Calculated properties

1. Ga3AlP2As2 (space group Fmm2): LDA theoretical lowest direct bandgap 1.262 eV
2. CuAg3Si2Se6 (space group P1), under an applied pressure of 1 GPa: DD-r2SCANH theoretical lowest direct bandgap 1.961 eV
3. KRbTl2O2 (potassium rubidium thallium oxide) (space group Cm), -0.8% (010) biaxial strain: HSE06 theoretical lowest direct bandgap 2.572 eV
4. B5N3PAs (space group Imm2), under an applied pressure of 8 GPa: evGW0@r2SCAN theoretical lowest direct bandgap 1.269 eV
5. SrTe (space group P63/mmc), +2.4% uniaxial strain along [11-20]: GW (G0W0@r2SCAN) theoretical lowest direct bandgap 3.540 eV; vs expt.: unstrained SrTe (Fm-3m): smallest direct gap 3.6 eV (optical spectroscopy)
6. W4S3Se5 (space group P3m1), +1.2% (0001) biaxial strain: r2SCAN theoretical lowest direct bandgap 0.615 eV
7. Ca2CdTeO6 (space group R3): B3LYP theoretical lowest direct bandgap 4.102 eV; vs expt.: Ca2CdTeO6 (P21/c): band gap 3.9 eV (powder, diffuse reflectance)
8. Sc2InAl3N6 (scandium indium aluminum nitride) (space group Pm): r2SCAN theoretical lowest direct bandgap 1.860 eV
9. MgCdSi2As4 (space group I-4): PBEsol theoretical lowest direct bandgap 1.113 eV
10. Sc2GaN3 (scandium gallium nitride) (space group C2/m): DD-r2SCANH theoretical lowest direct bandgap 2.232 eV
11. LiScPb2O6 (lithium scandium lead oxide) (space group R3): DD-RSH-CAM+SOC theoretical lowest direct bandgap 2.869 eV
12. intermetallic MgZrIrIn (space group F-43m), +3% (001) biaxial strain: r2SCANh theoretical lowest direct bandgap 1.977 eV, strain-induced change in total energy 12.59 meV/atom, average in-plane stress (σxx + σyy)/2 (tensile > 0) 3.963 GPa
13. RbKMgH4 (rubidium potassium magnesium hydride) (space group I4mm), under an applied pressure of 10 GPa: HSE06 theoretical lowest direct bandgap 4.931 eV
14. TiN2O6F2 (space group P-3): MS1 theoretical lowest direct bandgap 3.256 eV
15. AgAlSe2 (space group P3m1): PBEsol+D3(BJ) theoretical lowest direct bandgap 0.908 eV; vs expt.: AgAlSe2 (I-42d): band gap 2.5 eV
16. SrH2 (strontium hydride) (space group Pnma), fixed CaH2 cell: HSE06 theoretical lowest direct bandgap 5.048 eV
17. CaHfV2O8 (space group I-4m2): HSE06 theoretical lowest direct bandgap 4.075 eV
18. Ga2AlN2P (space group Imm2), +0.8% (001) biaxial strain: r2SCAN0 theoretical lowest direct bandgap 2.158 eV
19. Ag2TeI4 (space group I4/m), +1.6% biaxial strain in (100), no Poisson relaxation: HSE06 theoretical lowest direct bandgap 2.468 eV, strain-induced change in total energy 1.161 meV/atom, average in-plane stress (σxx + σyy)/2 (tensile > 0) 0.282 GPa
20. Hg2ZnTe3 (mercury zinc telluride) (space group Imm2): B1WC theoretical lowest direct bandgap 0.480 eV
21. CsInBr3 (cesium indium bromide) (space group Imm2), -4.5% biaxial strain in (001), no Poisson relaxation: r2SCAN+rVV10 theoretical lowest direct bandgap 2.989 eV
22. Pb4SnS3Se2 (space group Imm2): r2SCAN theoretical lowest direct bandgap 0.378 eV
23. NaRhSSe (space group R3m): WC theoretical lowest direct bandgap 0.745 eV
24. K2ScInO4 (potassium scandium indium oxide) (space group P2/m): DD-RSH-CAM+SOC theoretical lowest direct bandgap 6.370 eV